According to DFT-r2SCAN, NiZrP$_{2}$ (space group P4/nmm) has a volume of 14.5 Å³/atom. According to r²SCAN+rVV10, TaSe$_{5}$ (space group Cmcm) has a volume of 24.8 Å³/atom. At the HSE06+D3 level, InSb$_{15}$Br$_{48}$ (space group Cm) shows a volume of 32.2 Å³/atom. According to DFT-PBEsol, Nb$_{3}$CuO$_{8}$ (space group P2$_{1}$/c) has a volume of 11.4 Å³/atom. Measurements on it find a volume of 11.67 Å³/atom (diffraction). According to DFT-r2SCAN, SnRh$_{2}$As (space group P2$_{1}$/c) has a volume of 16.9 Å³/atom. According to DFT-HSE06, AlZnAsSe (space group R3m) has a volume of 23.0 Å³/atom. According to DFT-r2SCAN, ordered CdSe$_{0.5}$S$_{0.5}$ (space group P$\bar{4}$m2) has a volume of 27.0 Å³/atom. According to DFT-r2SCAN, NbKN$_{2}$ (space group Pbca) has a volume of 18.0 Å³/atom. At the DFT-HSE06 level, Ga$_{16}$Ag$_{15}$LiSe$_{24}$S$_{8}$ (space group P1) shows a volume of 24.1 Å³/atom. According to DFT-r2SCAN, ordered Mg$_{0.4}$Cd$_{0.2}$Zn$_{0.4}$Se (space group Imm2) has a volume of 25.2 Å³/atom. At the DFT-r2SCAN level, ordered Mg$_{0.25}$Cd$_{0.25}$Zn$_{0.5}$O (space group I$\bar{4}$2m) shows a volume of 12.8 Å³/atom. At the optB86b-vdW level, Sn$_{3}$CaTe$_{4}$ (space group Pm$\bar{3}$m) shows a volume of 32.0 Å³/atom. At the DFT-HSE06 level, Nb$_{4}$Ta$_{4}$Ag$_{7}$NaO$_{24}$ (space group I4mm) shows a volume of 12.3 Å³/atom. According to DFT-r2SCAN, Pt2B (space group Pnnm) has a volume of 13.1 Å³/atom. At the r²SCAN+rVV10 level, Nb$_{2}$Tl$_{5}$S$_{4}$Br$_{9}$ (space group Immm) shows a volume of 28.6 Å³/atom. At the rev-vdW-DF2 level, chalcopyrite-type CuPN$_{2}$ shows a volume of 9.7 Å³/atom.